Within GGA-PBEsol, In1 Li2 Sn1 (Fm3̄m, no. 225) (at 2 GPa) is found to have an a-axis length of 6.626 Å, a theoretical density of 5.648 g/cm^3 and an average nearest-neighbor distance of 2.869 Å. Within GGA-PBE, Ge3 Si8 Sn1 (P3m1, no. 156) (-2% uniaxial strain along [0001]) is found to have a mean lateral strain ε_lat of 0.347 %. HfTiSi4 (Amm2) was studied in GGA-PBEsol, where its cell volume per atom equals 14.9 Å^3/atom. Within MACE-MPA-0 (machine-learned potential), Al2 B1 La1 O6 (R32, no. 155) is found to have a lowest optical phonon frequency at Γ (imaginary shown as negative) of 52.81 cm-1. yttrium niobate (YNbO₄) (P4̄m2, no. 115) was studied in MACE-MPA-0 (machine-learned potential), where its cell volume per atom equals 11.8 Å^3/atom. Experiment gives YNbO4 (C2/c) a volume of 12.36 Å³/atom (diffraction). Within DFT-LDA, ScZr2C3 (I4/mmm) (+1.5% biaxial strain in the (110) plane) is found to have a N(E) within ~0.2 eV of EF of 0.330 states/eV per atom, an E_strained − E_unstrained of 8.036 meV/atom and an average in-plane normal stress (+ tensile, − compressive) of 7.105 GPa. Within GGA-PBE, As1 Ga4 P2 Sb1 (R3m, no. 160) is found to have an elastic modulus C44 of 34.96 GPa, a VRH Poisson's ratio of 0.243, an empirical Vickers hardness estimate of 5.699 GPa, a polycrystalline longitudinal sound velocity of 4.864 km/s, an aggregate shear-wave velocity VS of 2.836 km/s and an elastic Debye temperature θD of 325.7 K. Within PET-OMAD-S (machine-learned potential), Al2 Ta1 Zr1 (P4/mmm, no. 123) is found to have a Voigt–Reuss–Hill shear modulus of 63.44 GPa, a Young's modulus (Voigt–Reuss–Hill average) of 164.0 GPa, a VRH Poisson's ratio of 0.292, a polycrystalline longitudinal sound velocity of 5.282 km/s, an aggregate shear-wave velocity VS of 2.861 km/s and an elastic Debye temperature θD of 366.3 K. Br1 Cd1 S2 Sb1 (C2/m, no. 12) (-3% uniaxial strain along [100]) was studied in DFT-LDA, where its calculated bandgap equals 1.32 eV. Ga1 S2 Se2 V1 (P4̄m2, no. 115) was studied in PBE+D3(BJ), where its a-axis length equals 3.527 Å, its c-axis length equals 11.39 Å, its theoretical density equals 4.017 g/cm^3, its average nearest-neighbor distance equals 2.306 Å, its shortest bond length from Ga to its first coordination sphere equals 2.403 Å and its distance from Ga to its farthest first-shell neighbor equals 2.403 Å. Within r²SCAN, Si7 Sn1 (P3m1, no. 156) is found to have a theoretical density of 3.014 g/cm^3, an average nearest-neighbor distance of 2.383 Å, an a-axis length of 3.930 Å, a c-axis length of 12.99 Å and an average Sn-site bond length (4 nearest neighbors) of 2.521 Å. 27R-silicon carbide was studied in Vashishta (force field), where its cell volume per atom equals 10.3 Å^3/atom. In the lab, it shows a volume of 10.34 Å³/atom (27-layer polytype, diffraction). As1 In2 P1 (P4̄m2, no. 115) (at 4 GPa) was studied in GFN1-xTB (tight binding), where its lowest optical phonon frequency at Γ (imaginary shown as negative) equals -27.31 cm-1. rocksalt hafnium nitride (Fm3̄m, no. 225) was studied in PW91, where its cell volume per atom equals 11.7 Å^3/atom. As measured, it has a volume of 11.53 Å³/atom (diffraction). Hf1 O5 Sc2 (Cmc2₁, no. 36) was studied in GGA-PBEsol, where its a-axis length equals 3.931 Å, its cell length b equals 10.35 Å, its c-axis length equals 10.41 Å, its theoretical density equals 5.464 g/cm^3, its average nearest-neighbor distance equals 2.028 Å and its shortest bond length from O to its first coordination sphere equals 1.985 Å. Cd2 Hg1 S5 Zn2 (R3m, no. 160) was studied in GGA-PBEsol, where its electron band mass equals 0.09 m₀.